First-principles data

| crystal | space group | case | method | remark | V/N [A^3/atom] | experiment |
|---|---|---|---|---|---|---|
| SrNbSe3 | Pm-3m | - | r2SCAN | - | 26.3 | - |
| ScZr5 | Cm | at 2 GPa | PBEsol | - | 22.0 | - |
| BiSb3S3 | R-3m | +2% biaxial strain in the (0001) plane | r2SCAN+D3(BJ) | - | 27.2 | - |
| Pt2CuAl | P2/m | +1% uniaxial strain along [001] | MACE-MPA-0 (machine-learned potential) | - | 14.5 | - |
| Ge7Si | P-4m2 | - | r2SCAN | - | 22.4 | - |
| Ni6PtPd | Cm | - | PBEsol | - | 11.6 | - |
| Cd4ZnSe3STe | C2 | C2-type order, 50% pairs of dissimilar atoms | Stillinger-Weber (force field) | - | 27.1 | - |
| AgBiS2 | R3m | - | optPBE-vdW | - | 28.1 | AgBiS2 (P-3m1): volume = 22.79 Å³/atom (diffraction) |
| Ta2RuGe2 | P4/mbm | - | LDA | - | 15.6 | - |
| C2H10N2OSe3W | P21/c | - | PET-OMat-S+D3(BJ) (machine-learned potential) | doubtful: it relaxed to a cell whose proportions differ from the given one's by over 8% | 12.2 | - |
| ZnAl2Se4 | R-3m | (0001) in-plane biaxial strain of +3% | HSE06+D3 | - | 24.6 | unstrained ZnAl2Se4 (I-4): volume = 23.58 Å³/atom (diffraction) |
| ScBi4Se7 | P-3m1 | - | rVV10 | - | 29.0 | - |